Calculated properties

We ran r2SCAN meta-GGA on CrNb14O15 (space group Pmmm) and found that its net magnetization is 0.00 Bohr magnetons per atom.
When Cu4CdFeIn2Te8 (space group P-4) is calculated with r2SCAN meta-GGA, the V/N is 29.1 A^3/atom.
When BaCuScSe3 (space group Cmcm) is calculated with HSE06 hybrid DFT, the V/N is 24.1 A^3/atom.
We ran r2SCAN meta-GGA on the (11-20) surface of Ca8Ga12O25(O2) (space group R3m) and found that its surface energy γ is 1.32 J m⁻².
When silicon diselenide (space group P42/nmc) is calculated with HSE06+D3, the V/N is 23.3 A^3/atom. Measurements on SiSe2 (Ibam) find a volume of 28.28 Å³/atom (diffraction).
When NaZr3Nb6N6S6 (space group P-31m) is calculated with GGA-PBEsol, the density is 5.57 g/cm^3, the decomposition energy ΔEd (compound minus competing phases) is 5 meV/atom and the density of states at the Fermi level is 0.23 per eV per atom.
We ran r2SCAN+rVV10 on KMg2HTe2 (space group P4/mmm) and found that its bulk modulus B0 is 29 GPa.
When VNi (space group Pmm2) is calculated with r2SCAN meta-GGA, the volume increase of the magnetic state relative to the nonmagnetic state is 1.26 % and the magnetic deformation ΣM is 2.15 %.
When the PtTl2(1 1 0) surface (space group I4/mcm) is calculated with r2SCAN+rVV10, the surface energy γ is 0.64 J m⁻².
When CsNaLiSb (space group Pmn21) is calculated with r2SCAN+rVV10, the calculated VBM–CBM gap is 1.10 eV.
We ran HSE06+D3 on boron monoselenide (space group P-3m1) and found that its V/N is 15.6 A^3/atom.
We ran r2SCAN meta-GGA on the AgCd2AlO4(2 1 3) surface (space group I-42m) and found that its surface energy γ is 1.09 J m⁻².
When HfNb5Ge6Sb5Te (space group P4mm) is calculated with r2SCAN meta-GGA, the density is 8.58 g/cm^3, the decomposition energy ΔEd (compound minus competing phases) is 27 meV/atom, the E_coh per atom is 4.68 eV per atom and the density of states at the Fermi level is 0.29 per eV per atom.
We ran r2SCAN meta-GGA on CsCdAs (space group P63/mmc) and found that its net magnetization is 0.00 Bohr magnetons per atom.
When Gd8MnGa7O24 (space group P21/c) is calculated with r2SCAN meta-GGA, the V/N is 11.3 A^3/atom.
We ran r2SCAN meta-GGA on Mn in dilute solid solution in MnNb35N18 (space group Cm) and found that its enthalpy of solution of the dopant is 0.88 eV, its dopant solution energy at the solubility limit is 0.88 eV, its volume change per dopant atom is -2.3 Å3 and its Eb (solute–vacancy) is 0.45 eV.
We ran r2SCAN meta-GGA on URu2Si2 (space group I4/mmm) and found that its bulk modulus B0 is 168 GPa. Experimentally, URu2Si2 (I4/mmm) has a bulk modulus of 190 GPa (powder, 6 K).
When germanium arsenide (space group R3m) is calculated with r2SCAN meta-GGA, the net magnetization is 0.00 Bohr magnetons per atom.
We ran HSE06 hybrid DFT on IrOsSbTeSeS (space group Pc) and found that its calculated VBM–CBM gap is 0.81 eV.
When the (10-13) surface of AgTe (space group P-3m1) is calculated with r2SCAN+D4, the vacuum work function is 4.99 eV.
When strontium metatantalate (space group Pbcn) is calculated with r2SCAN meta-GGA, the density is 7.49 g/cm^3, the decomposition energy ΔEd (compound minus competing phases) is 41 meV/atom and the E_coh per atom is 7.12 eV per atom.
We ran r2SCAN+rVV10 on Ni8In3GaTaTe8 (space group P63/mmc) and found that its G-modulus is 40 GPa and its elastic modulus is 103 GPa.
We ran HSE06 hybrid DFT on BaMg3Ga2Ge2O10Cl2 (space group P-1) and found that its net magnetization is 0.00 Bohr magnetons per atom.
When the Ag2MgCdI6(10-17) surface (space group R3) is calculated with r2SCAN meta-GGA, the surface energy γ is 0.07 J m⁻².
When the Cr5B3(1 0 2) surface (space group I4/mcm) (NM calculation) is calculated with r2SCAN meta-GGA, the surface energy γ is 3.50 J m⁻².
When the pyrochlore cadmium pyrotantalate(1 1 0) surface is calculated with r2SCAN meta-GGA, the ionization potential is 6.17 eV.
When the Bi23MoAs8Te24(1 0 0) surface (space group P1) is calculated with r2SCAN+rVV10 (remark: may be polar), the surface energy γ is 0.41 J m⁻².
When AlB3C3 (space group P6322) is calculated with HSE06 hybrid DFT, the calculated minimum vertical gap between the valence and conduction bands is 1.30 eV.
We ran PBE0 on Cs2NaGaF6 (space group Fm-3m) and found that its calculated VBM–CBM gap is 9.13 eV.
When PdCu4AuSb (space group I4/mmm) is calculated with r2SCAN meta-GGA, the V/N is 14.7 A^3/atom.
When Zn5Se4S (space group R3m) is calculated with r2SCAN meta-GGA, the bulk modulus B0 is 67 GPa.
When Hf2Zr2TiC3N2 (space group C2/m) is calculated with GGA-PBEsol, the bulk modulus B0 is 257 GPa.